Calculated properties

| compound | symmetry | system | functional | result | experiment |
|---|---|---|---|---|---|
| V₅Mn₇Fe₄(221) surface | P4̄3m, no. 215 | - | r2SCAN | γ_surf 2.20 J m-2 | - |
| Gd2AlSbO7 | Imma | (010) surface | r2SCAN | γ_surf 1.77 J m-2 | - |
| K₃Ta₂As | Cmcm, no. 63 | - | r2SCAN | cell volume per atom 47.2 Å3/atom | - |
| wurtzite GaP | P63mc | temperature: 300 | Boltzmann equation in the hybrid HSE06 | directionally averaged HSE06 κL at room temperature 114.2 W/(m·K); smallest principal value of the HSE06 BTE lattice thermal conductivity tensor at room temperature 109.38 W/(m·K); anisotropy factor κ_lat(max)/κ_lat(min) at room temperature from the BTE with the HSE06 hybrid functional 1.07; mode-averaged relative phonon linewidth ⟨Γ/ω⟩ (HSE06 + BTE, 300 K) 0.54 %; fractional contribution of the wave-like channel to κph at room temperature (BTE, HSE06 force constants) 0.04 % | GaP (F-43m): thermal conductivity = 100 W/(m K) (300 K) |